First-principles data

Compound & Symmetry & System & Theory & Remark & Result & experiment \\
\hline
Ru2GeSi & P21 & - & GGA-PBEsol & - & mean atomic volume 13.5 Å3/atom & - \\
rock-salt lead(II) selenide & - & - & DFT-LDA & - & G_H 34.89 GPa; aggregate Young's modulus Y (VRH) 87.48 GPa; C11 154.4 GPa; C12 11.55 GPa; C44 20.64 GPa; Hill-averaged Poisson ratio 0.254 & shear modulus = 25.4 GPa, Young's modulus = 66.9 GPa (clausthalite), C11 = 124 GPa (300 K), C12 = 19.3 GPa (300 K), C44 = 15.53 GPa (cubic, single crystal, 298 K), Poisson's ratio = 0.27 (polycrystal) \\
In2Al2NAs3 & Pm & +2.4% uniaxial strain along [100] & SCAN & - & D(E) averaged from about 0.2 eV below to about 0.2 eV above E_F 0.072 states/eV per atom & - \\
Nb2Se5 & P2/m & at 2 GPa & GGA-PBEsol & - & crystal density 5.178 g/cm^3; mean NN distance 2.473 Å; shortest interatomic distance involving Nb 2.441 Å & - \\
TaCo6Ge6 & P6/mmm & - & r2SCAN meta-GGA & - & D(E) averaged from about 0.4 eV below to about 0.4 eV above E_F 0.577 states/eV per atom & - \\
PtNi2TeO6 & R3 & - & GGA-PBE & - & G_H 46.88 GPa; aggregate Young's modulus Y (VRH) 126.9 GPa; C11 220.8 GPa; C12 134.4 GPa; C13 115.2 GPa; C33 160.6 GPa & - \\
CdMnSe2 & R-3m & +1.5% uniaxial strain along [0001] & GGA-PBE & - & lattice constant a 3.921 Å; cell parameter along the c axis 19.77 Å; crystal density 6.157 g/cm^3; mean NN distance 2.765 Å; smallest first-neighbour distance of selenium 2.728 Å; longest center-to-vertex distance in the Se coordination polyhedron 2.875 Å & - \\
14H-silicon carbide & P3m1 & +1.6% uniaxial strain along [11-20], other dimensions held & GGA-PBEsol & - & strain energy 3.918 meV atom⁻¹; axial stress under uniaxial loading (tensile positive) 7.557 GPa & - \\
Ag3AuCu2Sn2 & Pm & - & PW91 & - & D(E) averaged from about 0.2 eV below to about 0.2 eV above E_F 0.277 states/eV per atom & - \\
Mg2Mn2N & P4/mmm & - & GGA-PBE & - & net magnetization 0.00 μB per atom & - \\
VFeCoGe & F-43m & -0.75% uniaxial strain along [111] & DFT-LDA & - & D(E) averaged from about 0.2 eV below to about 0.2 eV above E_F 0.533 states/eV per atom; average band velocity magnitude at E_F 1.924 10⁵ m/s; spin polarization P close to the Fermi level 75.73 %; largest on-site spin moment 1.026 Bohr magnetons & - \\
Cs2Pb2Br3I3 & Pmm2 & - & GGA-PBE & - & mean atomic volume 48.0 Å3/atom & - \\
CuGaSiO4 & Cc & +3% biaxial strain in the (001) plane & GGA-PBE & doubtful & orientationally averaged effective hole mass (harmonic average) 2.853 m_0 & - \\
Ge5Si11 & Pm & - & Tersoff (force field) & - & mean atomic volume 20.8 Å3/atom & - \\
Cd3Hg2S3Se2 & R3m & - & GGA-PBE & - & bulk modulus B_0 48 GPa & - \\
ScGaAl2O6 & R3 & - & GGA-PBEsol & - & mean atomic volume 9.7 Å3/atom & - \\
manganese metal & Fm-3m & started as fcc & GGA-PBE & - & mean atomic volume 10.7 Å3/atom & Mn (I-43m): volume = 12.21 Å³/atom (298 K, diffraction) \\
Ca3RuMnO7 & I4mm & - & PBE+U & - & net magnetization 0.38 μB per atom & - \\
HfZrSi2O8 & I-4m2 & -0.8% biaxial strain in the (001) plane & PET-MAD-S 1.6 (machine-learned potential) & - & mean atomic volume 10.7 Å3/atom & - \\
YSc4AlN6 & C2 & - & r2SCAN meta-GGA & - & theoretical bandgap 0.66 eV & - \\
Mn2NiAg & P4/mmm & - & GGA-PBE & - & E_form 0.12 eV per atom & - \\
TiO2(B) & C2/m & - & GFN1-xTB (tight binding) & - & Θ_D (elastic) 604.1 K & TiO2 (rutile, P42/mnm): Debye temperature = 740 K (298 K, calorimetric, heat capacity) \\
Ge6C5 & C2/m & - & MACE-MPA-0 (machine-learned potential) & - & mean atomic volume 12.7 Å3/atom & - \\
W3MoO12 & P4/mmm & -3% uniaxial strain along [100] & GGA-PBEsol & - & cell parameter along the c axis 3.812 Å; crystal density 6.499 g/cm^3; mean NN distance 1.873 Å; smallest first-neighbour distance of molybdenum 1.835 Å; longest center-to-vertex distance in the Mo coordination polyhedron 1.906 Å; average strain perpendicular to the loading direction 0.222 % & - \\
Sr2TiSnO6 & P4mm & +0.75% biaxial strain in the (001) plane & RPBE & - & orientationally averaged effective hole mass (harmonic average) 1.103 m_0 & - \\
Ti2Ta2Ru5Al & Amm2 & -2% uniaxial strain along [001] & GGA-PBEsol & - & strain energy 5.303 meV atom⁻¹; axial stress under uniaxial loading (tensile positive) -5.699 GPa & - \\
K4ZnP2 & R-3m & +4.5% shear strain between [0001] and [1-100] & SCAN & doubtful & orientationally averaged effective hole mass (harmonic average) 2.695 m_0 & - \\
scandium mononitride & P63mc & on the lattice of GaN & HSEsol & - & theoretical minimum vertical band gap 4.292 eV & unstrained ScN (rock-salt, Fm-3m): smallest direct gap = 2.1 eV \\
TiCrC & P3m1 & - & DFT-LDA & - & net magnetization 0.06 μB per atom & - \\
Al2TeSe & - & 2D sheet, +2% biaxial strain in its plane & PBE0@PBE & - & theoretical minimum vertical band gap 3.090 eV & - \\
Si6Ge3CSn2 & Cm & -1.5% biaxial strain in the (001) plane & r2SCAN meta-GGA & - & longest center-to-vertex distance in the Ge coordination polyhedron 2.409 Å; relative change in the (001) interplanar spacing 0.905 % & - \\
RhAgCuAl & F-43m & - & GGA-PBEsol & - & E_form -0.23 eV per atom & - \\